According to HSEsol, Fe2RuZn3 (P4/mmm) (remark: doubtful: the cell isn't fully relaxed) has a cell volume per atom of 13 A^3/atom. According to DFT (PBEsol), kesterite Ag$_{2}$ZnSiS$_{4}$ has a cell volume per atom of 20 A^3/atom. At the HSE06 hybrid DFT level, high-temperature tetragonal niobium oxyphosphate (biaxially strained by +0.8% in the (100) plane) shows a cell volume per atom of 12 A^3/atom. Measurements on unstrained NbPO5 (P4/n) find a volume of 11.97 Å³/atom (diffraction). At the MS0 level, magnesium fluorosilicate (MgSiF$_{6}$) (Fm$\bar{3}$m, cubic) shows a cell volume per atom of 12 A^3/atom. According to HSE06 hybrid DFT, TiAu2 (I4/mmm) has a cell volume per atom of 17 A^3/atom. In experiments on it, the volume is 16.74 Å³/atom (diffraction). According to HSEsol, ordered Si$_{0.5}$Sn$_{0.25}$Ge$_{0.25}$ (Cc, monoclinic) (-1% strain applied along the [001] axis) has a cell volume per atom of 23 A^3/atom. At the PBEsol+D4 level, Na$_{6}$OTe$_{2}$ (P$\bar{3}$m1, trigonal) shows a cell volume per atom of 23 A^3/atom. At the DFT (PBEsol) level, HfTaIn$_{4}$ (P4/mmm, tetragonal) (biaxially strained by -1% in the (001) plane) shows a cell volume per atom of 21 A^3/atom. At the DFT (PBEsol) level, NbMo$_{5}$ (P2/m, monoclinic) shows a cell volume per atom of 16 A^3/atom. According to HSE06 hybrid DFT, CsC$_{2}$ (I4/mmm, tetragonal) has a cell volume per atom of 30 A^3/atom. According to DFT (PBEsol), ScInGaAl (Pmmm, orthorhombic) has a cell volume per atom of 18 A^3/atom. At the PET-OMat-S (machine-learned potential) level, Ti2Au3Ag (P4mm) shows a cell volume per atom of 17 A^3/atom. At the DFT (PBEsol) level, ordered Sc$_{0.25}$In$_{0.25}$Al$_{0.5}$N (P$\bar{4}$m2, tetragonal) (pressure: 5 GPa) shows a cell volume per atom of 12 A^3/atom. At the DFT (PBEsol) level, zinc-blende ZnTe (-1.6% strain applied along the [111] axis) shows a cell volume per atom of 28 A^3/atom. In the lab, unstrained ZnTe (F-43m) shows a volume of 28.22 Å³/atom (diffraction). According to PBEsol+D3(BJ)+U, Mg2EuAs2 (P-3m1) (-1.5% biaxial strain in the (0001) plane) has a cell volume per atom of 23 A^3/atom. At the PET-MAD-S 1.6 (machine-learned potential) level, SrAuGaN (P4/nmm, tetragonal) shows a cell volume per atom of 19 A^3/atom. According to rVV10, Sn3SiS4Te4 (P1) has a cell volume per atom of 32 A^3/atom. At the WC level, Sr4SeS3 (Pm-3m) shows a cell volume per atom of 28 A^3/atom. According to r2SCAN meta-GGA, HfPtGe$_{2}$ (P4/nmm, tetragonal) has a cell volume per atom of 17 A^3/atom. According to SevenNet-0 (machine-learned potential), La$_{3}$AlC (Pm$\bar{3}$m, cubic) has a cell volume per atom of 28 A^3/atom. According to PET-OMat-S (machine-learned potential), ordered Zn$_{0.75}$Mg$_{0.25}$ (P6$_{3}$/mmc, hexagonal) has a cell volume per atom of 16 A^3/atom. According to r2SCAN meta-GGA, Nb$_{5}$V$_{3}$Au$_{4}$ (P1, triclinic) has a cell volume per atom of 17 A^3/atom. According to DFT (PBEsol), YInGaAlSb4 (Pm) has a cell volume per atom of 33 A^3/atom. According to SevenNet-l3i5 (machine-learned potential), ordered Cd$_{0.6}$Zn$_{0.4}$S$_{0.2}$Se$_{0.8}$ (R3m, rhombohedral) has a cell volume per atom of 27 A^3/atom.